Within PBE0@PBE, SiO2 (I4/mcm) is found to have a theoretical width of the largest electronic gap close to EF of 7.339 eV and a theoretical electronic gap between occupied and empty levels of 7.339 eV. As measured, SiO2 (hexagonal, P3121) has a band gap of 8.9 eV (direct).
Phosphorus substituting for oxygen (P_O) (next to 3 Mg and 1 Zn) in rhombohedral ordered Mg₀.₅Zn₀.₅O (R3m, No. 160) (under +3% of biaxial strain in the (0001) plane ({111} on the underlying cubic axes), 1 in 14) was studied in PBEsol0, where its theoretical width of the largest electronic gap close to EF equals 1.253 eV, its theoretical electronic gap between occupied and empty levels equals 0.000 eV, its net μ_spin per cell equals 1 μB and its largest single-site spin moment (m_max) equals 0.347 μB. Experimentally, Mg0.5Zn0.5O (alloy, P63mc) has a band gap of 4.5 eV (film).
Within HSEsol, MgZnSiO4 (I212121) is found to have a theoretical width of the largest electronic gap close to EF of 5.223 eV and a theoretical electronic gap between occupied and empty levels of 5.223 eV.
Within PBE, a neutral Sc-on-Al antisite in Sc3AlN4 (I4/mmm) (32-atom cell) is found to have a theoretical width of the largest electronic gap close to EF of 0.238 eV and a theoretical electronic gap between occupied and empty levels of 0.238 eV.